With r2SCAN meta-GGA, we obtain for OsSi7 (R-3) a total magnetic moment per atom of 0.0 Bohr magnetons per atom.
Calculations on RuAsSe (P21) with r²SCAN+rVV10 yield a B0 of 152 GPa.
With HSE06 hybrid DFT, we obtain for hexagonal hafnium pyroarsenate (P63/m, #176) a formation energy of -2.0 eV per atom.
Calculations on monoclinic As3 Cu1 Rb2 Si1 Zn1 (Pm, #6) with r²SCAN+rVV10 yield a formation energy of -0.3 eV per atom.
Calculations on tetragonal B1 In1 P2 (I-42d, #122) with r²SCAN+rVV10 yield a ρ_calc of 4.50 g/cm³, an energy relative to competing phases of 213 meV/atom and a cohesive energy Ec of 4.22 eV per atom.
With r²SCAN+rVV10, we obtain for orthorhombic dineodymium tritelluride (Pnma, #62) an atomic volume of 32 Å³/atom. Experimentally, it has a volume of 31.72 Å³/atom (153 K, diffraction).
With r²SCAN, for the best-conducting or the mean polarisation, we obtain for Nb5Se4 (I4/m) (remark: above a zero of ε1 at 1.88 eV that is too damped to count) a lowest plasmon resonance energy (max-conductivity or avg. polarization) of 21.89 eV.
Calculations on the orthorhombic O4 Pt1 Ti1(110) surface (Cmmm, #65) with r2SCAN meta-GGA yield an E_surf of 1.6 J m⁻².
With r2SCAN meta-GGA, we obtain for tetragonal Au1 O4 Sc1 Sr2 (I4/mcm, #140) a shear modulus of 24 GPa and a modulus of elasticity in tension of 67 GPa.
Calculations on triclinic Be5 Mg7 O24 Si6 (P1, #1) with HSE06 hybrid DFT yield a computed electronic band gap of 6.7 eV.
With r²SCAN+U, we obtain for orthorhombic Ba1 Fe2 Nb2 O12 Pb3 (Aem2, #39) an atomic volume of 13 Å³/atom.
With r²SCAN+U, we obtain for triclinic Cr1 Fe2 Mn1 O6 (P1, #1) a B0 of 209 GPa.
With r²SCAN+rVV10, we obtain for Bi4Te (P-3m1) a formation energy of -0.1 eV per atom.
With r²SCAN+rVV10, we obtain for the tetragonal Cs2 Ge1 Mg1 Te4(100) surface (I-42m, #121) an E_surf of 0.3 J m⁻².
Calculations on monoclinic Mg3 O4 Zn1 (Cm, #8) with r²SCAN+rVV10 yield a formation energy of -2.6 eV per atom.
With r²SCAN+U, we obtain for CuIrO2 (R-3m) a shear modulus of 41 GPa and a modulus of elasticity in tension of 115 GPa.
With r2SCAN meta-GGA, we obtain for cubic Al1 Ru1 Sc2 (Fm-3m, #225) a shear modulus of 46 GPa and a modulus of elasticity in tension of 122 GPa.
With r²SCAN+rVV10, we obtain for tetragonal P2 Se2 Si1 Zn3 (P-4m2, #115) (temperature: 300) a phonon thermal conductivity along the c axis at 300 K from r2SCAN Boltzmann transport calculations of 11.22 W/mK.
With r2SCAN meta-GGA, we obtain for the cubic Al1 Ge1 Ru2(210) surface (Fm-3m, #225) an E_surf of 2.3 J m⁻².
Calculations on orthorhombic La1 O5 Tc1 (Cmcm, #63) with r2SCAN meta-GGA yield an energy relative to competing phases of 10 meV/atom.
Calculations on orthorhombic Ru1 Zn5 (Immm, #71) (element: Zn) with r²SCAN, harmonic yield a r2SCAN rms vibrational amplitude of Zn per Cartesian direction at 298 K of 0.096 Å.
Calculations on hexagonal Na1 S4 Si1 Sm3 Te3 (P63, #173) with HSE06 hybrid DFT yield a ρ_calc of 5.54 g/cm³ and an energy relative to competing phases of 71 meV/atom.
Calculations on the orthorhombic Re1 Ta3(114) surface (Immm, #71) with r2SCAN meta-GGA yield a workfunction of 4.2 eV.
Calculations on cubic Cs2 F6 Fe1 Na1 (Fm-3m, #225) with r²SCAN, Reuss's bound at 300 K yield a BR (300 K, r2SCAN) of 36.2 GPa.